Calculated properties

RbAlSi2O6 (P21) by r²SCAN => atomic volume 16 Å³ per atom
Bi2O2(TeO3) (Aem2) by HSE => computed band-gap energy 3.2 eV [expt.: band gap 3.21 eV]